First-principles data

ordered Ga0.25Al0.75N [P-43m, no. 215] (at a pressure of 4 GPa) was studied in DFT-PBEsol, where its computed min. direct gap equals 3.321 eV. As measured, Ga0.25Al0.75N (alloy, wurtzite, P63mc) has a band gap of 5.25 eV (film, 300 K, deep-UV photoluminescence). Within PBEsol+D3, GaAl2PAs2 [P3m1, no. 156] (biaxially strained by +2% in the (0001) plane, cell otherwise fixed) is found to have a computed E_gap of 1.10 eV. Within DFT-PBEsol, ordered In0.5Sc0.5N [P3m1, no. 156] (at a pressure of 3 GPa) is found to have a cell length a of 3.521 Å, a cell length c of 5.389 Å, a ρ of 5.389 g/cm³, a mean NN distance of 2.098 Å, a minimum first-shell distance around N of 2.082 Å and a maximum first-shell bond length around nitrogen of 2.166 Å. Within optB88-vdW, ordered Sn0.2Si0.8 [R3m, no. 160] (in the GeSi4 lattice) is found to have a near-Fermi-level density of states (DOS, window half-width ≈ 0.2 eV) of 0.065 states/eV per atom.